formula; space group; system; theory; result; experiment
ilmenite-type MgGeO3; R-3; -; LDA; computed direct gap E_g,dir 4.356 eV; MgGeO3 (Pbca): optical gap 5.68 eV (polycrystal, 295 K, diffuse reflectance)
HfSiC2; P-4m2; -1% biaxial strain in the (001) plane; r2SCAN; atomic volume 12.9 Å^3/atom; -
Hf2Ge; I4/mcm; -; PBE; electronic density of states near the Fermi level (within about 0.2 eV) 0.387 states/eV per atom; -
NbNaN2; R-3m; -; PW91+SOC; CBM effective mass 0.63 m_e; -
Nb2CP; P63/mmc; -; BLYP; electronic density of states near the Fermi level (within about 0.2 eV) 0.356 states/eV per atom; -
GaBP2; P-4m2; at 1.5 GPa; PET-OMat-S (machine-learned potential); atomic volume 15.7 Å^3/atom; -
B2 RuZr; -; -1.5% biaxial strain parallel to (001); PBE; "electronic density of states near the Fermi level (within about 0.2 eV) 0.314 states/eV per atom; direction-averaged Drude plasma frequency 4.842 eV; in-plane Drude plasma frequency 4.923 eV; c-axis Drude plasma frequency 4.676 eV; directionally averaged resistivity–mean free path product 16.41 10⁻¹⁶ Ω m²; basal-plane resistivity scaling figure of merit (ρ_0λ) 15.88 10⁻¹⁶ Ω m²"; -
BeZnSeTe; P3m1; -0.5% biaxial strain in the (0001) plane; optB86b-vdW+U; "elastic strain energy 0.468 meV per atom; average in-plane stress (tensile positive) -0.674 GPa"; -
cubic Li2S; -; -2.4% biaxial strain parallel to (111); GLLB-SC; CBM effective mass 0.41 m_e; -
hcp Ag; P6_3/mmc; -; PBEsol; "basal-plane resistivity scaling figure of merit (ρ_0λ) 7.986 10⁻¹⁶ Ω m²; out-of-plane (c-axis) ρλ product 8.749 10⁻¹⁶ Ω m²"; -
zinc-blende ZnSe; -; +0.8% biaxial strain parallel to (001); PBEsol; "elastic strain energy 0.606 meV per atom; average in-plane stress (tensile positive) 0.616 GPa"; -
γ-AlTi; -; -; r2SCAN; "basal-plane resistivity scaling figure of merit (ρ_0λ) 8.502 10⁻¹⁶ Ω m²; out-of-plane (c-axis) ρλ product 10.61 10⁻¹⁶ Ω m²"; -